Formula & Symmetry & Case & Functional & Remark & Result & measured \\
\hline
MnPt5 & Cmmm & - & r²SCAN & doubtful: it includes the strain energy of another functional's geometry & E$_{form}$ -0.35 eV atom⁻¹ & - \\
Al$_6$RhIr$_3$ & P3m1 & neutral vacant Al site (site 3 of 6), cell size N$_{atoms}$ = 30 & vdW-DF2 & - & density of states within about 0.4 eV of the Fermi energy 0.472 states/eV per atom & - \\
wurtzite-derived Zn$_2$PN$_3$ & - & Ni at the P position, x_Ni = 25% & HSE06 & - & computed maximum gap around the Fermi energy 2.032 eV; computed E$_{LUMO}$ − E$_{HOMO}$ 0.686 eV; net μ$_{spin}$ per cell 1 μ_B; largest local magnetic moment (spin contribution) 0.878 μ_B & undoped Zn2PN3 (Cmc21): band gap = 3.7 eV (powder, diffuse reflectance) \\
hexagonal LaH3O3 & P63/m & neutral H vacancy, 28-atom cell & r²SCAN & - & net μ$_{spin}$ per cell 1 μ_B; largest local magnetic moment (spin contribution) 0.871 μ_B & - \\